KGaO2 [Pna21] was studied in r2SCAN, where its cell volume per atom equals 15 A^3/atom. In experiments on KGaO2 (Pbca), the volume is 15.07 Å³/atom (diffraction). Within r2SCAN, Ac2TiO5 [Pnma] is found to have a total magnetic moment per atom of 0.0 μB/atom.